Simulation summary

Calculations on the (01-2) surface of Cu5Cr2O10 (P-1) with r²SCAN+U+rVV10 (remark: perhaps lowered by a distortion) yield a surface energy per unit area of 0.69 J/m^2.

Calculations on NaFe$_3$O$_5$ (Cmcm, No. 63) with r²SCAN+U yield a shear modulus of 71 GPa and an E-modulus of 182 GPa.

With HSE06, we obtain for Cd$_2$BeTe$_3$ (Cmc2$_1$, No. 36) a calculated band gap of 2.31 eV.

With r²SCAN+rVV10, we obtain for FeIn$_8$Ga$_7$Sb$_{16}$ (I$\bar{4}$2m, No. 121) a calculated band gap of 0.32 eV.

With PBEsol, we obtain for a (010) slab of Sn$_7$WO$_{16}$ (Immm, No. 71) a work function of 5.66 eV.

With r2SCAN, we obtain for RhO$_2$ (P4$_2$/mnm, No. 136) a volume per atom of 10.4 Å³/atom.

Experimentally, FeO (R-3m) has a volume of 10.04 Å³/atom (12 K, diffraction). With r²SCAN+U, we obtain for FeO (C2/c, No. 15) a volume per atom of 10.3 Å³/atom.

Calculations on Pr$_3$UO$_7$ (Cmcm, No. 63) with HSE06 yield a volume per atom of 15.8 Å³/atom.

With r²SCAN+rVV10, we obtain for a neutral Te vacancy in Cs3CdTe3 (C2/m) a change in total cell magnetization due to one vacancy of 0.00 Bohr magnetons.

Calculations on LaZrPt (P4/nmm) with r2SCAN yield a B$_0$ of 91 GPa.

With r²SCAN+U, we obtain for MgCdFe$_2$Ti$_2$(PO$_4$)$_6$ (R3, No. 146) a maximum on-site magnetic moment of 4.02 Bohr magnetons, a volume magnetization μ$_{0M}$ of 0.00 T and a ferromagnetic stabilization energy relative to the lowest competing magnetic order of -17 meV per magnetic atom.

Calculations on Y$_{16}$Rh$_{15}$As (Fm$\bar{3}$m, No. 225) with r2SCAN yield a ΔH$_f$ of -0.88 eV/atom.

With r2SCAN, we obtain for a (212) slab of TiCdAl$_2$ (P4/mmm, No. 123) a work function of 4.21 eV.

With r²SCAN+U, we obtain for Sr$_2$NbMoO$_6$ (C2/m, No. 12) a volume per atom of 13.1 Å³/atom.

With HSE06, we obtain for pyrochlore Sc2Si2O7 (Fd-3m) a calculated band gap of 5.67 eV.

Calculations on Ti6Ge5 (Ibam) with r²SCAN, quasi-harmonic to first order yield a thermal expansion coefficient along the c axis at 300 K calculated with r2SCAN of 15.8 ppm/°C.

Calculations on a (112) slab of TiWNi$_6$ (P4/mmm, No. 123) with r2SCAN (remark: on (112), next to Ni and W) yield an E$_{ads}$(dissociated H$_2$S, adjacent fragments, r2SCAN) of -2.30 eV.

Calculations on TlSmS$_2$ (R$\bar{3}$m, No. 166) with r2SCAN yield a splitting between the lowest and next conduction bands at the conduction band minimum of 0.16 eV, a smallest separation ΔE$_{min}$ to the next band for near-edge hole states of 0.99 eV, a hole effective mass in the lightest direction of 0.22 m_e, a hole effective mass in the heaviest direction of 0.57 m_e, a magnitude of the exchange splitting of the valence band edge of 0.00 eV and an energy separation to the next band at the valence band maximum of 1.08 eV.

As measured, NiAl2O4 (Fd-3m) has a density of 4.5 g/cm³ (spinel, X-ray density). With r2SCAN, we obtain for NiAl$_2$O$_4$ spinel a density of 4.44 g/cm3, a decomposition energy (negative if stable) of 70 meV atom⁻¹ and a cohesion energy of 5.95 eV/atom.

With the study of adsorption in HSE06 (starting from r²SCAN's structures), we obtain for the (010) surface of TiW (Cmmm) a ΔE$_{ads}$(CO) at the HSE06 level of -2.853 eV.

Calculations on VMnP$_2$ (Pmc2$_1$, No. 26) (spin-restricted) with r2SCAN yield a ΔH$_f$ of -0.62 eV/atom.

Calculations on Cu(BF$_4$)F (C2/c, No. 15) with a learned potential, on slabs that it relaxed and DFT didn't yield an area-weighted surface energy of the Wulff shape (MLIP-relaxed slabs, no DFT relaxation) of 0.291 J/m^2, a surface area share of the dominant form in the equilibrium morphology (slabs relaxed by ML potential, not DFT) of 64 %, an equilibrium crystal shape (ECS) flatness (slabs relaxed by ML potential, not DFT) of 1.27, an equilibrium crystal shape (ECS) elongation from MLFF-relaxed slabs without DFT relaxation of 2.64 and a sphericity Ψ of the Wulff construction from slabs optimized with a machine-learned interatomic potential and not with DFT of 0.78.

Calculations on Ca2ZrTiGe2O10 (P-1) with r2SCAN yield a calculated direct gap E$_g$^dir of 3.73 eV.

Calculations on Cu2CdGeTeS3 (Cm) with HSE06 yield a calculated direct gap E$_g$^dir of 1.20 eV and a calculated E$_g$ (with SOC) of 1.16 eV.

Calculations on V$_3$N$_2$ (R$\bar{3}$c, No. 167) with r2SCAN yield a total magnetic moment per atom of 0.00 μ_B/atom.

Calculations on Ti$_3$Al$_7$ (I4$_1$/amd, No. 141) with r²SCAN, with faces that a learned potential relaxed and DFT didn't yield an energy of formation of a 5 nm nanocrystal based on surface slabs optimised with an ML potential instead of DFT of -0.245 eV/atom.

With r2SCAN, we obtain for Fe$_4$AlSi$_3$ (R3, No. 146) a maximum on-site magnetic moment of 1.57 Bohr magnetons, a volume magnetization μ$_{0M}$ of 0.70 T, a modulus of the electron spin polarization P(E$_F$) of 69 % and a ferromagnetic stabilization energy relative to the lowest competing magnetic order of 30 meV per magnetic atom.

Calculations on Ti$_6$PtZn (Pm$\bar{3}$, No. 200) with r2SCAN yield a volume per atom of 16.0 Å³/atom.

With r2SCAN, we obtain for Mg$_2$Rh$_3$In (Cmmm, No. 65) a shear modulus of 75 GPa and an E-modulus of 193 GPa.

Calculations on the (001) surface of DyFe2Al2B (P4/mmm) with RPBE yield an E$_{ad}$ of C using RPBE of 1.85 eV.

With r2SCAN, we obtain for a bromine interstitial in Ni$_2$Sn (P6$_3$/mmc, No. 194) (remark: for that concentration alone, with the framework broken) a binding energy E$_b$ of one inserted Br atom of -0.92 eV.

When Ag2GeS3 (Cmc21) is measured, the band gap is 1.98 eV (optical absorption edge). With HSE06, we obtain for Ag2GeS3 (Cc) a calculated band gap of 2.05 eV.